formula & space group & method & volume [Å³/atom] & measured \\
\hline
K3Ag2Cl5 & Imm2 & r2SCAN+rVV10 & 26.1 & - \\
LaAlSi & I41md & r2SCAN meta-GGA & 23.0 & - \\
InKCl$_3$ & R$\bar{3}$, rhombohedral & r2SCAN+rVV10 & 31.0 & - \\
Ga$_5$IrTh$_3$ & P$\bar{6}$2m, hexagonal & r2SCAN meta-GGA & 21.5 & - \\
Ga$_2$Er & Imma, orthorhombic & r2SCAN meta-GGA & 19.5 & Ga2Er (P6/mmm): volume 20.26 Å³/atom (diffraction) \\
Sn2P2S6 & Pc & r2SCAN meta-GGA & 24.7 & volume 22.86 Å³/atom (diffraction) \\
Hg3RhSe2F5 & Cm & r2SCAN meta-GGA & 20.7 & - \\
strontium germanate & Pm$\bar{3}$m, cubic & r2SCAN meta-GGA & 11.0 & SrGeO3 (C2/c): volume 15.91 Å³/atom (293 K, diffraction) \\
rock-salt barium telluride & Fm$\bar{3}$m, cubic & HSE06 hybrid DFT & 43.8 & volume 42.62 Å³/atom (diffraction) \\
CsCl-type ruthenium monosilicide & Pm$\bar{3}$m, cubic & r2SCAN meta-GGA & 12.4 & - \\
IrAgCs$_2$F$_6$ & Fm$\bar{3}$m, cubic & r2SCAN+rVV10 & 17.2 & - \\
MgNa$_2$GeO$_4$ & C222$_1$, orthorhombic & r2SCAN meta-GGA & 13.6 & - \\
HgY$_4$Cl$_{12}$ & C2/m, monoclinic & r2SCAN+rVV10 & 24.9 & - \\
tin monophosphide & P$\bar{3}$, trigonal & r2SCAN meta-GGA & 26.5 & - \\
KNaTa2S4 & P-3m1 & r2SCAN meta-GGA & 18.8 & - \\
GaKF$_3$ & P$\bar{3}$1m, trigonal & r2SCAN meta-GGA & 21.6 & - \\